With GGA-PBEsol, we obtain for YRu3Si2 (P6/mmm) (-3% biaxial strain in the (10-10) plane) a c-axis lattice parameter of 3.514 Å, a calculated density of 8.133 g/cc, an avg. NN distance rNN of 2.487 Å, a smallest first-neighbour distance of silicon of 2.360 Å, a maximum first-shell Si–neighbour separation r_max of 2.380 Å and a relative change in the (10-10) interplanar spacing of 3.182 %.
Calculations on ZrSi5C3Ge3 (P3m1, No. 156) with GGA-PBEsol yield an E_form of 0.0 eV atom⁻¹.
With GGA-PBE, we obtain for coloradoite (mercury telluride) a ΔE (vs. P3221 phase) of -66.11 meV/atom, a polycrystalline shear modulus in the Voigt-Reuss-Hill approximation of 12.61 GPa, a Young's modulus (Voigt–Reuss–Hill average) of 33.66 GPa, a Poisson's ratio νH in the Hill approximation of 0.334, a longitudinal acoustic velocity (polycrystalline average) of 2.637 km/s and a speed of sound (shear waves, polycrystal) of 1.316 km/s. When it is measured, the shear modulus is 14.7 GPa, the Young's modulus is 39.4 GPa (290 K, Hill average from single-crystal stiffnesses), the Poisson's ratio is 0.344 (isotropic average of measured elastic constants) and the longitudinal speed of sound is 2.76 km/s (298 K).
With GGA-PBEsol, we obtain for InAlSb2 (I-42d, No. 122) ((001) biaxial strain, ε = +2%) a calculated min. direct gap of 0.290 eV.